{"formula": "Cd1 Pb2 S3", "sg": "P-3m1, trigonal", "xc": "r2SCAN+rVV10", "formation energy from the elements [eV atom⁻¹]": -0.68}
{"formula": "3R-zirconium(II) chloride", "case": "neutral vacancy on the Cl sublattice (V_Cl), Cl-rich", "xc": "r2SCAN+rVV10", "formation energy [eV]": 4.48}
{"formula": "Sr5Pt2Zn5", "sg": "C2/m", "xc": "DFT (r2SCAN)", "mass density [g/cm^3]": 5.86, "formation energy with respect to competing phases [meV per atom]": 42, "cohesion energy [eV atom⁻¹]": 2.78, "total DOS at the Fermi energy [per eV per atom]": 0.58}
{"formula": "ferroelectric lithium metaniobate", "xc": "hybrid DFT (HSE06)", "calculated lowest direct bandgap [eV]": 5.10, "lab value": "smallest direct gap 4.0 eV (single crystal, 298 K, direct transition)"}
{"formula": "BaMn4FeGe2Sb", "sg": "P4mm", "xc": "DFT (r2SCAN)", "formation energy from the elements [eV atom⁻¹]": -0.35}
{"formula": "cobaltous phosphate (Co3(PO4)2)", "sg": "Cmce, orthorhombic", "xc": "hybrid DFT (HSE06)", "net magnetic moment μ [μ_B/atom]": 0.00}
{"formula": "V10S21", "sg": "P-1", "xc": "r2SCAN+rVV10", "bulk elastic modulus [GPa]": 47}
{"formula": "PbV2O7", "sg": "Pa-3", "xc": "a search for other structures (r2SCAN, from learned potentials' guesses)", "energy of the lowest-lying other polymorph found by crystal structure prediction with respect to the given structure [meV per atom]": -52}
{"formula": "(001) Al4 Cr3 Te12 Zn2 surface", "sg": "C2/m, monoclinic", "xc": "r2SCAN+rVV10", "surface energy γ [J m-2]": 0.12}
{"formula": "Nb4Ge3", "sg": "I-43d", "xc": "DFT-PBEsol", "mass density [g/cm^3]": 8.35, "formation energy with respect to competing phases [meV per atom]": 103, "total DOS at the Fermi energy [per eV per atom]": 0.86}
{"formula": "Al3 C1 Hf3", "sg": "Fd-3m, cubic", "case": "neutral vacancy on the Al sublattice (V_Al), Al-rich", "xc": "DFT (r2SCAN)", "formation energy [eV]": 1.72}
{"formula": "Ba2YCu2Si2", "sg": "R-3m", "xc": "rev-vdW-DF2", "calculated VBM–CBM gap [eV]": 0.00}
{"formula": "Ba1 Ca1 Cs1 H3 S1", "sg": "P4/nmm, tetragonal", "xc": "DFT (r2SCAN)", "atomic volume [Å³ per atom]": 23.7}
{"formula": "monoclinic lanthanum orthotantalate", "sg": "P2_1/c, monoclinic", "xc": "G₀W₀@r2SCAN", "minimum direct band gap E_g (G0W0 on r2SCAN) [eV]": 5.61, "lowest direct bandgap relative to the fundamental bandgap (one-shot GW from r2SCAN) [eV]": 0.13}
{"formula": "calcite-type indium(III) borate", "sg": "R-3c, rhombohedral", "case": "vacancy on the O sublattice (V_O)", "xc": "the study of a defect (r2SCAN, against HSE06's band edges)", "mid-gap defect formation energy in the most favourable chemical-potential limit [eV]": 1.68}
{"formula": "B1 magnesium monoxide", "xc": "DD-RSH-CAM", "calculated VBM–CBM gap [eV]": 8.57, "lab value": "band gap 8.0 eV (NaCl type)"}
{"formula": "ilmenite-type lithium metatantalate", "xc": "r2SCAN+rVV10", "atomic volume [Å³ per atom]": 11.0, "lab value": "LiTaO3 (R3c): volume 10.57 Å³/atom (293 K, diffraction)"}
{"formula": "Cs4 Cu1 K1 O3", "sg": "Immm, orthorhombic", "xc": "DFT (r2SCAN)", "formation energy from the elements [eV atom⁻¹]": -1.09}
{"formula": "In9Sn7PTe15", "sg": "R-3m", "case": "(12-32) surface", "xc": "r2SCAN+rVV10", "surface energy γ [J m-2]": 0.41}
{"formula": "(111) Ga1 Ru2 Zr1 surface", "sg": "P4/mmm, tetragonal", "case": "sites: 2", "xc": "RPA, on RPBE's structures", "E_ads^RPA(CO) [eV]": -1.85}
{"formula": "Ru2HfSi", "sg": "Fm-3m", "xc": "DFT (r2SCAN)", "atomic volume [Å³ per atom]": 14.5}
{"formula": "Ca2BiSbO6", "sg": "P21/c", "xc": "G₀W₀@r2SCAN", "one-shot GW band gap [eV]": 4.05}
{"formula": "(0001) Ag1 Ge2 Si3 Y4 surface", "sg": "R-3m, rhombohedral", "xc": "DFT (r2SCAN)", "surface energy γ [J m-2]": 1.29}
{"formula": "TiVO3", "sg": "R-3", "case": "(01-12) surface", "xc": "DFT (r2SCAN)", "surface energy γ [J m-2]": 1.39}